Calculated properties

PET-OMAD-S (machine-learned potential) predicts that InAlN2 (R3m) (remark: without LO-TO splitting) has a maximum zone-center phonon frequency (no LO-TO splitting) of 713 cm⁻¹.

DFT-PBEsol predicts that GaBP2 (P3m1) (remark: without LO-TO splitting) has a maximum zone-center phonon frequency (no LO-TO splitting) of 707 cm⁻¹.

In experiments on unstrained Li2O (antifluorite, Fm-3m), the highest zone-centre phonon is 520 cm⁻¹ (powder, Raman spectroscopy). rigid-ion Morse (force field) gives Li2O (Fm-3m) (+0.75% shear strain between [001] and [110]) (remark: without LO-TO splitting) a maximum zone-center phonon frequency (no LO-TO splitting) of 567 cm⁻¹.

As measured, GaAs (F-43m) at ambient pressure has a highest zone-centre phonon of 269.1 cm⁻¹ (polycrystal, 295 K, micro-Raman). DFT-PBEsol predicts that zinc-blende GaAs (F-43m) (at 0.5 GPa) (remark: without LO-TO splitting) has a maximum zone-center phonon frequency (no LO-TO splitting) of 265 cm⁻¹.